- ilmenite-type zinc metagermanate: r2SCAN (remark: without LO-TO splitting) highest-frequency Γ mode without LO–TO splitting 708 cm^-1
- double perovskite La2FeCrO6 (P21/c): r2SCAN+U (remark: without LO-TO splitting) highest-frequency Γ mode without LO–TO splitting 694 cm^-1
- Ba4Ce2In2O11 (Pm): r2SCANh (remark: without LO-TO splitting) highest-frequency Γ mode without LO–TO splitting 706 cm^-1
- La3GaO6 (Cmc21): r2SCAN (remark: without LO-TO splitting) highest-frequency Γ mode without LO–TO splitting 641 cm^-1
- Mg2CdS3 (Cmc21): r2SCAN+rVV10 (remark: without LO-TO splitting) highest-frequency Γ mode without LO–TO splitting 355 cm^-1
- BiGa2S4 (P4/nnc): r2SCAN (remark: without LO-TO splitting) highest-frequency Γ mode without LO–TO splitting 400 cm^-1
- ferroelectric LiNbO3 (R3c): r2SCANh (remark: without LO-TO splitting) highest-frequency Γ mode without LO–TO splitting 907 cm^-1 [lab value: LiNbO3 (R-3): highest zone-centre phonon = 738 cm⁻¹ (powder, Raman scattering)]
- GeSeS (I212121): r2SCANh (remark: without LO-TO splitting) highest-frequency Γ mode without LO–TO splitting 390 cm^-1
- Ti3GeO8 (Cmmm): r2SCAN (remark: without LO-TO splitting) highest-frequency Γ mode without LO–TO splitting 817 cm^-1
- Sr3Ge2As4 (P21/c): r2SCAN+rVV10 (remark: without LO-TO splitting) highest-frequency Γ mode without LO–TO splitting 281 cm^-1
- Sc2Ti2O7 (C2/m): r2SCANh (remark: without LO-TO splitting) highest-frequency Γ mode without LO–TO splitting 900 cm^-1
- ZrSnO4 (P2/c): PBE0 (remark: without LO-TO splitting) highest-frequency Γ mode without LO–TO splitting 763 cm^-1
- hexagonal zinc telluride (P63mc): HSEsol (remark: without LO-TO splitting) highest-frequency Γ mode without LO–TO splitting 184 cm^-1 [lab value: ZnTe (zinc blende, F-43m): highest zone-centre phonon = 177 cm⁻¹ (single crystal, 300 K, off-resonance Raman)]
- In2S3 (I41md): r2SCAN+rVV10 (remark: without LO-TO splitting) highest-frequency Γ mode without LO–TO splitting 359 cm^-1 [lab value: In2S3 (beta, I41/amd): highest zone-centre phonon = 368 cm⁻¹ (300 K, Raman)]
- matsubaraite (Sr4Ti5Si4O22) (C2/m): r2SCANh (remark: without LO-TO splitting) highest-frequency Γ mode without LO–TO splitting 1122 cm^-1
- BaTaF7 (Pa-3): r2SCAN0 (remark: without LO-TO splitting) highest-frequency Γ mode without LO–TO splitting 671 cm^-1
- Cu2NiSiO5 (C2/m): r2SCAN+U (remark: without LO-TO splitting) highest-frequency Γ mode without LO–TO splitting 971 cm^-1
- β-tantalum oxide nitride (P21/c): r2SCANh (remark: without LO-TO splitting) highest-frequency Γ mode without LO–TO splitting 860 cm^-1 [lab value: highest zone-centre phonon = 835 cm⁻¹ (powder, Raman at ambient conditions)]
- Al9Si2O16(BO3) (Cm): r2SCAN0 (remark: without LO-TO splitting) highest-frequency Γ mode without LO–TO splitting 1398 cm^-1
- ScAlO3 (scandium orthoaluminate) (R3c): r2SCAN (remark: without LO-TO splitting) highest-frequency Γ mode without LO–TO splitting 722 cm^-1
- chalcopyrite magnesium silicon diphosphide: HSEsol (remark: without LO-TO splitting) highest-frequency Γ mode without LO–TO splitting 501 cm^-1
- SrSi6N8 (Imm2): r2SCAN (remark: without LO-TO splitting) highest-frequency Γ mode without LO–TO splitting 1118 cm^-1
- Rb2AgLuF6 (I4/m): HSE06 (remark: without LO-TO splitting) highest-frequency Γ mode without LO–TO splitting 493 cm^-1
- La3MoO6 (R-3): r2SCAN+U (remark: without LO-TO splitting) highest-frequency Γ mode without LO–TO splitting 565 cm^-1
- Li3Co2GaO6 (P-3m1): r2SCAN+U (remark: without LO-TO splitting) highest-frequency Γ mode without LO–TO splitting 687 cm^-1
- SrSnTeO6 (P312): r2SCAN (remark: without LO-TO splitting) highest-frequency Γ mode without LO–TO splitting 686 cm^-1
- YGG (YGG): r2SCAN (remark: without LO-TO splitting) highest-frequency Γ mode without LO–TO splitting 750 cm^-1
- Sr4Nb2O9 (P-3c1): r2SCAN (remark: without LO-TO splitting) highest-frequency Γ mode without LO–TO splitting 743 cm^-1
- CdGaSbTe (R3m): HSE06 (remark: without LO-TO splitting) highest-frequency Γ mode without LO–TO splitting 209 cm^-1
- CsCr(SO4)2 (C2/m): r2SCAN+U (remark: without LO-TO splitting) highest-frequency Γ mode without LO–TO splitting 1276 cm^-1
- SmInS3 (Pnma): r2SCAN+rVV10 (remark: without LO-TO splitting) highest-frequency Γ mode without LO–TO splitting 341 cm^-1
- SrTi5O11 (P21/c): r2SCANh (remark: without LO-TO splitting) highest-frequency Γ mode without LO–TO splitting 873 cm^-1